HSE06 predicts that SnTiS₄ (No. 82) has a computed bandgap energy of 1.95 eV. LDA gives YCdRbBrCl₅ (No. 1) a computed bandgap energy of 3.57 eV. HSE06 gives Ca2VN3 (C2/c) (on the lattice of Ca2NbN3) a computed bandgap energy of 1.40 eV. HSE06 gives TiRuNiAl (P4mm) (on the lattice of TiRuRhAl) a computed bandgap energy of 0.00 eV. revM06 gives Hf₂ZrCaO₇ (No. 5) (biaxial ε_∥ = -1%, (001) plane) a computed bandgap energy of 7.78 eV. PBEsol predicts that AlFe₃Si₂ (No. 123) has a computed bandgap energy of 0.00 eV. GW (G0W0@r²SCAN) gives LiCsI₂ (No. 129) (ε_[001] = -3%, uniaxial) a computed bandgap energy of 5.84 eV. B1WC gives Mg₅SSe₄ (No. 71) (ε_[010] = +2.4%, uniaxial) a computed bandgap energy of 2.75 eV. HSE06 gives AlTa₈ (No. 139) (biaxial ε_∥ = -1%, (001) plane) a computed bandgap energy of 0.00 eV. RS-DDH gives K₄SeTe (No. 166) a computed bandgap energy of 3.80 eV. r²SCAN predicts that GaBr₂I (No. 194) (biaxial ε_∥ = -0.5%, (11-20) plane) has a computed bandgap energy of 1.22 eV. BLYP predicts that zinc-blende BP (No. 216) (ε_[001] = -2.4%, uniaxial) has a computed bandgap energy of 1.12 eV. Experiment gives unstrained BP (zinc blende, F-43m) a band gap of 2.0 eV. HSE06 gives Al₉NbTaW (No. 42) a computed bandgap energy of 0.00 eV. vdW-DF-C09 predicts that TiVCN (No. 129) has a computed bandgap energy of 0.00 eV. HSE06 predicts that 2H-InAs (ε_[0001] = -1.6%, uniaxial) has a computed bandgap energy of 0.53 eV. Measurements on InAs (wurtzite, P63mc) find a band gap of 0.44 eV (nanostructure, 300 K, polarized photocurrent spectroscopy). r²SCAN gives Ti₂Nb₃HfN₆ (No. 156) (lattice fixed to that of HfNb₃V₂N₆) a computed bandgap energy of 0.00 eV.